Simulation summary

MgTeO4 (I-4) | PBEsol (remark: without LO-TO splitting) | maximum zone-center phonon frequency (no LO-TO splitting): 838 cm^-1
CrSe (P63/mmc, no. 194) | LDA | D(E) averaged from about 0.4 eV below to about 0.4 eV above EF: 0.848 states/eV per atom | spin polarization around the Fermi energy: 15.99 % | highest spin moment of any atom: 2.934 μB; vs observed: ordered moment = 2.9 μB (powder, for Cr, in the basal plane, neutron diffraction)
GaAl4P2As3 (Imm2) | GW (G₀W₀@r²SCAN) | theoretical minimum direct energy gap: 2.270 eV
MgHg3S2Te2 (R3m), +1% biaxial strain in the (0001) plane | B3PW91 | theoretical band-gap energy: 0.29 eV